DFT results

optB88-vdW gives ordered Si<sub>1.5</sub>Sn<sub>0.25</sub>Ge<sub>0.25</sub>C (space group Cm) (remark: doubtful: it includes the strain energy of another functional's geometry) an energy of formation of 0.48 eV per atom. hybrid DFT (HSE06) gives SrMg<sub>2</sub>Pt (space group R3m) (remark: doubtful: it includes the strain energy of another functional's geometry) an energy of formation of -0.55 eV per atom. DFT (PBEsol) gives Ta<sub>4</sub>GaC<sub>2</sub>As (space group P-6m2) an energy of formation of -0.61 eV per atom. DFT (PBEsol) gives ordered Cs<sub>0.5</sub>Rb<sub>0.5</sub>PF<sub>4</sub> (space group C2) an energy of formation of -2.53 eV per atom. DFT (r2SCAN) gives indium antimony telluride (space group P-3m1) an energy of formation of -0.30 eV per atom. PET-OMAD-S (machine-learned potential) predicts that KPt<sub>2</sub>Se<sub>3</sub> (space group R-3m) has an energy of formation of -0.62 eV per atom. Measurements on PNO (alloy, I-42d) find a formation enthalpy of -371.7 kJ/mol (298 K, high-temperature solution calorimetry in sodium molybdate melt). SevenNet-l3i5 (machine-learned potential) gives PNO (space group P32) an energy of formation of -1.13 eV per atom. DFT (PBEsol) predicts that Ru<sub>5</sub>IrNi<sub>3</sub> (space group P31m) has an energy of formation of 0.12 eV per atom. vdW-DF-cx gives Zr6PdIn (space group Pm-3) an energy of formation of -0.29 eV per atom. DFT (PBEsol) gives Ta6CSb (space group R-3) an energy of formation of -0.11 eV per atom. DFT (r2SCAN) gives Ba2PtCuSb2 (space group P-6m2) an energy of formation of -0.97 eV per atom. r2SCAN+rVV10+SOC predicts that ZnIn<sub>2</sub>GeN<sub>4</sub> (space group I-42m) has an energy of formation of -0.23 eV per atom. DFT (r2SCAN) predicts that ordered Mg<sub>0.25</sub>Zn<sub>0.75</sub>O (space group Cmcm) (remark: doubtful: it includes the strain energy of another functional's geometry) has an energy of formation of -1.95 eV per atom. DFT (r2SCAN) predicts that Ti<sub>4</sub>N<sub>2</sub>PAs (space group P-6m2) has an energy of formation of -1.51 eV per atom. DFT (r2SCAN) predicts that MgHfGeO5 (space group Cmc21) has an energy of formation of -2.77 eV per atom. DFT (r2SCAN) predicts that RbLiMgO<sub>2</sub> (space group C2/m) has an energy of formation of -2.10 eV per atom. hybrid DFT (HSE06) predicts that Ge5C3 (space group R3m) has an energy of formation of 0.51 eV per atom. MS0 gives ordered In<sub>0.25</sub>Al<sub>0.75</sub>P<sub>0.25</sub>Sb<sub>0.75</sub> (space group R3m) an energy of formation of -0.27 eV per atom. DFT (LDA) gives Al<sub>4</sub>N<sub>3</sub>As (space group Pmm2) (remark: doubtful: it includes the strain energy of another functional's geometry) an energy of formation of -1.17 eV per atom. DFT (r2SCAN) predicts that lithium indium sulfide (space group P3m1) has an energy of formation of -1.09 eV per atom. DFT (PBEsol) predicts that BaPtAl<sub>2</sub> (space group R-3m) has an energy of formation of -0.71 eV per atom. hybrid DFT (HSE06) gives Li<sub>3</sub>Ru (space group P6<sub>3</sub>/mmc) (remark: doubtful) an energy of formation of 0.40 eV per atom. rVV10 predicts that Nb3Se2Te4 (space group P3m1) has an energy of formation of -0.48 eV per atom. r2SCAN+rVV10 predicts that ordered Hf<sub>0.5</sub>Ti<sub>0.5</sub>S<sub>2</sub> (space group C2/c) has an energy of formation of -1.73 eV per atom.